Calculated properties

Calculations on V_O⁰ (site 1 of 3) in TiSi3O8 (space group Cmmm, #65) (supercell size: 24 atoms) with DFT-PBEsol yield an average outward breathing displacement of the defect's nearest neighbours of -0.061 Å and a max. displacement of host atoms of 0.284 Å.

Calculations on ZrHf2S3Se3 (space group Cm, #8) with DFT (r2SCAN) (remark: doubtful: it includes the strain energy of another functional's geometry) yield a formation enthalpy of -1.68 eV atom⁻¹.

Calculations on a (100)-oriented surface of beta-Ga2O3 (space group C2/m, #12) (17.9 Å thick film) with vdW-DF2 yield a CBM depth below vacuum of 5.27 eV. Measurements on it find an electron affinity of 4 eV (single crystal, (100) face, photoemission spectroscopy).

With DFT (r2SCAN), we obtain for Sn substituting for As (site 1 of 2) in Cu8SbAs3 (space group Amm2) (1 in 6) (remark: doubtful: it includes the strain energy of another functional's geometry) a substitution energy of 0.19 eV.

With PET-OMat-S (machine-learned potential), we obtain for a (100)-oriented surface of Ta3B2 (space group P4/mbm, #127) (6.2 Å thick film) an E_surf of 3.05 J/m².

Calculations on a (11-20)-oriented surface of WC-type MoN (7.2 Å thick film) with DFT-PBE yield an E_surf of 1.92 J/m².

With HSE03, we obtain for InP (space group I-4m2, #119) a calculated energy band gap of 0.98 eV. Experimentally, InP (phase not stated) has a band gap of 1.34 eV (direct, optical).

Calculations on V_O⁰ (site 5 of 10) in NbAlLu4O10 (space group Cc, #9) (supercell size: 32 atoms) with hybrid DFT (HSE06) yield a calculated maximum bandgap in the neighbourhood of the Fermi energy of 2.651 eV and a calculated occupied-unoccupied gap of 2.380 eV.

With PET-OMat-S (machine-learned potential), we obtain for AlGa5N6 (space group P31m, #157) a mean atomic volume of 11.6 Å^3/atom.

Calculations on Al2InSb2As (space group P3m1, #156) with DFT-PBEsol yield a cell parameter a of 4.346 Å and a c-axis length of 10.60 Å.

With DFT-PBEsol, we obtain for a (10-10)-oriented surface of ZrS (space group P63/mmc, #194) (11.6 Å thick film) an E_surf of 1.35 J/m².

Calculations on a neutral Sn vacancy (site 5 of 11) in Os3Sn15O14 (space group Cm) (32-atom cell, from the pure elements) with r2SCAN+D3(BJ)-ATM (remark: doubtful: it includes the strain energy of another functional's geometry) yield a formation enthalpy of 5.07 eV.